Computed values

- Mn₂O₃(OH) (space group No. 26): r2SCAN+U formation energy per atom -1.75 eV per atom
- LiBe₂BO₄ (space group No. 121): DFT (r2SCAN) formation energy per atom -2.73 eV per atom
- YbIr₃B₂ (space group No. 191): DFT (r2SCAN) formation energy per atom -0.69 eV per atom
- SrNb3O6 (space group P63/mcm): DFT (r2SCAN) formation energy per atom -2.87 eV per atom
- CuMnS₂ (space group No. 33): DFT (r2SCAN) formation energy per atom -0.68 eV per atom
- Mn3NiZnGa (space group Amm2): DFT (r2SCAN) formation energy per atom -0.19 eV per atom
- Co₃Al₃Cr₂O₁₂ (space group No. 4): r2SCAN+U formation energy per atom -2.25 eV per atom
- Cu₂MnAl Heusler alloy (space group No. 225): DFT (r2SCAN) formation energy per atom -0.23 eV per atom
- BaErFe₄O₇ (space group No. 5): r2SCAN+U formation energy per atom -2.25 eV per atom
- NaLiSi₃O₇ (space group No. 29): DFT (r2SCAN) formation energy per atom -2.82 eV per atom
- K₄CuNiS₄ (space group No. 2): DFT (r2SCAN) formation energy per atom -0.97 eV per atom
- ThS₂ (thorium disulphide) (space group No. 186): r2SCAN+rVV10 formation energy per atom -2.14 eV per atom [experiment: ThS2 (Pnma): formation enthalpy = -626 kJ/mol (298.15 K)]
- Cs₂Pd₃S₄ (space group No. 69): r2SCAN+rVV10 formation energy per atom -0.90 eV per atom
- NaMnCrO₄ (space group No. 62): r2SCAN+U formation energy per atom -2.12 eV per atom
- LaN (space group P63/mmc): DFT (PBE) formation energy per atom -1.25 eV per atom [experiment: LaN (Fm-3m): formation enthalpy = -299.4 kJ/mol (298 K)]
- (Se₂S₆)(I₂) (space group No. 8): r2SCAN+rVV10 formation energy per atom 0.05 eV per atom
- BaPtSi₃ (space group No. 107): DFT (PBE) formation energy per atom -0.62 eV per atom
- orthorhombic LuFeO3 (space group Pnma): r2SCAN+U formation energy per atom -2.84 eV per atom
- AgCoPdCl6 (space group Cm): r2SCAN+U formation energy per atom -0.72 eV per atom
- CoNi₄Zn₂Al₃ (space group No. 123), no spin: DFT (r2SCAN) formation energy per atom -0.47 eV per atom
- Ba₂CoF₆ (space group No. 139): r2SCAN+U formation energy per atom -3.59 eV per atom
- Cu₃MgMn₄O₁₂ (space group No. 204): DFT (PBE) formation energy per atom -1.39 eV per atom
- LiBe₂(BO₃)F₂ (space group No. 5): DFT (r2SCAN) formation energy per atom -2.96 eV per atom
- Ta₅ZnB₂ (space group No. 140): DFT (PBE) formation energy per atom -0.38 eV per atom
- Cs₅Au₂Bi (space group No. 12): DFT (PBE) formation energy per atom -0.32 eV per atom
- CsNaCu6S4 (space group R3m): DFT (r2SCAN) formation energy per atom -0.53 eV per atom
- Zr₃N₄ (trizirconium tetranitride) (space group No. 176): DFT (PBE) formation energy per atom -1.41 eV per atom
- cubic perovskite lanthanum titanium trioxide: DFT (r2SCAN) formation energy per atom -3.48 eV per atom
- CaGeO₃ (calcium metagermanate) (space group No. 15): DFT (r2SCAN) formation energy per atom -2.52 eV per atom [experiment: CaGeO3 (P-1): formation enthalpy = -1280 kJ/mol, or -2.66 eV/atom (298 K, thermochemical tables)]
- Mg₂NiIrO₆ (space group No. 146): r2SCAN+U formation energy per atom -1.80 eV per atom
- SrLu2ZnO5 (space group P3m1): HSEsol formation energy per atom -2.95 eV per atom
- CsTcO(OH)F₂ (space group No. 57): DFT (r2SCAN) formation energy per atom -2.11 eV per atom